[DFT (r2SCAN)] monoclinic Cu2GeS3 (Cc): formation energy = -0.43 eV per atom [experiment: formation enthalpy -214 kJ/mol, or -0.369 eV per atom (by electromotive force measurements)]
[DFT (r2SCAN)] Sc₅ZrRh₆ (#65): formation energy = -1.05 eV per atom
[DFT (r2SCAN)] Zr2InAl (P4/mmm): formation energy = -0.48 eV per atom
[DFT (r2SCAN)] W₂Mo₄NbCrC₈ (#8): formation energy = -0.15 eV per atom
[DFT (LDA)] K2AuI5 (C2/m) (remark: doubtful: it includes the strain energy of another functional's geometry): formation energy = -1.06 eV per atom
[mBEEF] Pt₂Ag (#11) (remark: doubtful: it includes the strain energy of another functional's geometry): formation energy = 0.04 eV per atom
[optPBE-vdW] LaRhSn₃ (#107) (remark: doubtful: it includes the strain energy of another functional's geometry): formation energy = -0.62 eV per atom
[DFT (PBEsol)] BaSrCu₂O₈ (#1) (remark: doubtful: it relaxed to a cell whose proportions differ from the given one's by over 8%): formation energy = -1.24 eV per atom
[PBEsol+D3] Cd₂HgSSe₂ (#119): formation energy = -0.46 eV per atom
[DFT (LDA)] Zr3GeS2Se6 (P1) (remark: doubtful: it includes the strain energy of another functional's geometry): formation energy = -1.13 eV per atom
[DFT (r2SCAN)] Y₃LuCu₄C₄ (#121): formation energy = -0.32 eV per atom
[PET-MAD-S 1.6 (machine-learned potential)] BaAg₂HfSe₄ (#23): formation energy = -1.20 eV per atom
[MACE-MPA-0+D3(BJ) (machine-learned potential)] BeZnTe₂ (#33): formation energy = -0.34 eV per atom
[hybrid DFT (HSE06)] Rh8Al (I4/mmm) (remark: doubtful: it includes the strain energy of another functional's geometry): formation energy = -0.22 eV per atom
[hybrid DFT (HSE06)] ZrTi₂In₅ (#139) (remark: doubtful: it includes the strain energy of another functional's geometry): formation energy = -0.28 eV per atom
[hybrid DFT (HSE06)] Rh₂Ni (#59) (remark: doubtful: it includes the strain energy of another functional's geometry): formation energy = -0.04 eV per atom
[revTPSS] Cu₂C₃S₃ (#2) (remark: doubtful: it includes the strain energy of another functional's geometry): formation energy = 0.09 eV per atom
[AM05] LaPdAg2In4 (R-3m) (remark: doubtful: it includes the strain energy of another functional's geometry): formation energy = -0.31 eV per atom
[DFT (r2SCAN)] BaSr₂Mg₃O₆ (#5): formation energy = -2.83 eV per atom
[DFT (PBEsol)] Ca₂ScIn₃O₈ (#8): formation energy = -2.40 eV per atom
[DFT (LDA)] AlBP₂ (#31) (remark: doubtful: it includes the strain energy of another functional's geometry): formation energy = -0.29 eV per atom
[DFT (PBEsol)] Ba₂Mg₆Sn₃ (#189): formation energy = -0.39 eV per atom
[SevenNet-l3i5 (machine-learned potential)] Cu₄Tl₃InTe₈ (#5): formation energy = -0.16 eV per atom
[DFT (LDA)] Cs₂Li₂TiSe₄ (#21) (remark: doubtful: it includes the strain energy of another functional's geometry): formation energy = -1.30 eV per atom
[DFT (r2SCAN)] τ-Co₂₃B₆: formation energy = -0.11 eV per atom
[optB88-vdW] Zn6S5Se (C222) (remark: doubtful: it includes the strain energy of another functional's geometry): formation energy = -0.91 eV per atom
[DFT (r2SCAN)] VZn₅Pt₃ (#44): formation energy = -0.44 eV per atom
[DFT (PBEsol)] La₅Pt₂ (#15): formation energy = -0.66 eV per atom
[DFT (LDA)] BaHfF₆ (#67) (remark: doubtful: it includes the strain energy of another functional's geometry): formation energy = -4.14 eV per atom
[DFT (LDA)] La₂Au₄CuGa₃ (#115): formation energy = -0.65 eV per atom
[DFT (PBEsol)] SnPtS₂Te₂ (#44): formation energy = -0.29 eV per atom
[MACE-MPA-0 (machine-learned potential)] Pb₂Sn₄S₃Se₃ (#164): formation energy = -0.46 eV per atom